Computed values

Calculations on Zr4V5 (space group I4/mmm) (spins alternating (001) planes) with HSEsol (remark: doubtful) yield a highest spin magnetic moment among all atomic sites of 2.307 Bohr magnetons.
With GGA-PBEsol, we obtain for half-Heusler HfPtPb a reciprocal of the direction-averaged inverse hole effective mass of 0.260 m_0, a modulus of rigidity (Hill average) of 58.53 GPa, an isotropic Young's modulus in the Voigt–Reuss–Hill (VRH) scheme of 154.3 GPa, a C11 of 208.3 GPa, a C12 of 107.8 GPa and a C44 of 64.82 GPa.
With r²SCAN, we obtain for ScCsSe₂O₈ (space group #164) (same cell size and shape as ScTlSe₂O₈) an absorption edge at α = 10 μm⁻¹ of 5.535 eV, an optical reflectivity at a wavelength of 589 nm of 7.570 %, a refractive index at a wavelength of 589 nm of 1.759, a k at 589 nm of 0.000, a refractive index at a wavelength of 193 nm of 1.794 and a k at 193 nm of 0.921.
With PET-OMat-S (machine-learned potential), we obtain for Ga2Al3PAs4 (space group Imm2) an elastic Debye temperature θ_D of 372.0 K.
With HSE, we obtain for Hf₂TiIrO₈ (space group #12) ((001) biaxial strain, ε = -3%) a highest spin magnetic moment among all atomic sites of 0.722 Bohr magnetons.
With GGA-PBEsol, we obtain for In₄GaN₅ (space group #87) (uniaxial [100] strain of +0.8%) an atomic volume of 12.0 Å³/atom.
In experiments on ZnSiO3 (C2/c), the volume is 11.05 Å³/atom (diffraction). With SOGGA, we obtain for ilmenite-type ZnSiO₃ an atomic volume of 9.0 Å³/atom.
With PBE0-1/3, we obtain for Ag2CdSiSeTe3 (space group Aem2) (Cm order with 42% unlike pairs) (remark: doubtful: it includes the strain energy of another functional's geometry) an energy relative to the Cm ordering with 50% unlike pairs of 1.026 meV atom⁻¹.
Calculations on ScVIr6 (space group P4/mmm) with GGA-PBEsol yield a heat of formation of -0.56 eV per atom.
Calculations on TlRbSn₂O₃ (space group #166) with BEEF-vdW yield a heat of formation of -1.27 eV per atom.
Calculations on MnCr₂SiSe₆ (space group #146) ((0001) biaxial strain, ε = +2%) with MACE-MPA-0 (machine-learned potential) yield an atomic volume of 20.8 Å³/atom.
Calculations on CoSnCl6 (space group R-3) with PBEsol+SOC yield a highest spin magnetic moment among all atomic sites of 2.445 Bohr magnetons and a magnitude of the largest atomic orbital magnetic moment of 0.161 Bohr magnetons.
Calculations on Na₂PtS₂ (space group #71) (uniaxial [010] strain of -0.8%) with r²SCAN (remark: doubtful) yield an electron effective mass of 0.42 m_0.
With GGA-PBEsol, we obtain for Hf₄N (space group #64) an atomic volume of 17.9 Å³/atom.
With r²SCAN+D3(BJ), we obtain for C₄H₇BrClNS₂ (space group #9) (pressure: 0.5 GPa) an atomic volume of 12.4 Å³/atom.
With rMS-RPBEl, we obtain for WCo2Zn (space group P4/mmm) (-1.6% biaxial strain in the (001) plane) a D(E) averaged from about 0.2 eV below to about 0.2 eV above E_F of 0.619 states/eV per atom, a mean magnitude of the group velocity on the Fermi surface of 4.567 10⁵ m/s, a strain energy E_s of 5.695 meV atom⁻¹ and an average in-plane stress (σ_xx + σ_yy)/2 (tensile > 0) of -4.194 GPa.